Benchmark for EuIr4In2Ge4 (I-42m)

Band gap
- calculated, r2SCAN: 0.09 eV
- calculated, PBEsol: 0.00 eV
- calculated, HSE06: 0.34 eV
- measured: 0.26 eV (optical)

Lattice constant c
- calculated, PBE+U: 8.813 Å
- calculated, PBEsol: 8.702 Å
- measured: 8.715 Å

Lattice constant a
- calculated, PBEsol: 6.901 Å
- calculated, PBE+U: 7.01 Å
- measured: 6.902 Å